PbInPd (No. 216) by r2SCAN, from the optical spectrum → ω$_{p}$,intra 7.15 eV
MgBiI$_{2}$ (No. 166) by rev-vdW-DF2 → ΔE$_{f}$ -0.78 eV per atom
vanadium(V) oxide (No. 85) by r2SCAN+rVV10 → volume 12.1 Å3/atom; vs expt.: V2O5 (Pmmn): volume = 12.91 Å³/atom (diffraction)
AlCaSi (No. 109) by anisotropic Eliashberg theory in PBEsol → anisotropic Eliashberg T$_{c}$ 6.6 K; vs expt.: AlCaSi (phase not stated): superconducting temperature = 7.8 K
In$_{3}$Cu$_{3}$Te$_{4}$I$_{4}$ (No. 81) by r2SCAN+rVV10 → hole effective mass in the heaviest direction 2.33 m_e, energy separation between the highest and second-highest valence bands at the VBM k-point 0.00 eV, minimum energy separation to the next conduction band for states near the CBM 0.40 eV, minimum splitting between the top two valence bands near the VBM 0.00 eV
KSnF3 (Pnma) by r2SCAN+rVV10 → volume 17.9 Å3/atom; vs expt.: KSnF3 (P-1): volume = 19.00 Å³/atom (293 K, diffraction)
HgBaS$_{2}$ (No. 26) by a fit to the RPA's screening (on r2SCAN's bands) → inverse range of the dielectric screening 1.23 Å⁻¹
CsIO2F2 (Cmcm) by r2SCAN meta-GGA → high-frequency dielectric constant ε$_{∞}$ 2.36
α-magnesium hydride, temperature: 300 by GGA-PBEsol → κ$_{L}$ along the c axis at room temperature from the phonon BTE with PBEsol 35.56 W m-1 K-1
HgPt3S4 (P21/c) by r2SCAN+rVV10 → ΔE$_{f}$ -0.43 eV per atom
bismuth selenochloride (No. 12) by r2SCAN+D4 (remark: without LO-TO splitting) → ω$_{max}$(Γ) 190 cm⁻¹
In3AsSe3 (Cm) by r2SCAN meta-GGA → ε$_{elec}$ from r2SCAN 8.29
antimony oxybromide (No. 31) by r2SCAN+D4 → D$_{calc}$ 5.77 g/cm³, E$_{compound}$ − E$_{competing}$ phases 32 meV atom⁻¹
Ga$_{5}$Mg$_{3}$ (No. 123) by r2SCAN meta-GGA → volume 18.2 Å3/atom
AuPt$_{2}$Cs$_{3}$Ge$_{2}$ (No. 63) by r2SCAN+rVV10 → net magnetic moment μ 0.00 μB/atom
Ga$_{7}$As$_{5}$Se$_{2}$I$_{2}$ (No. 44) by r2SCAN+rVV10 → net magnetic moment μ 0.00 μB/atom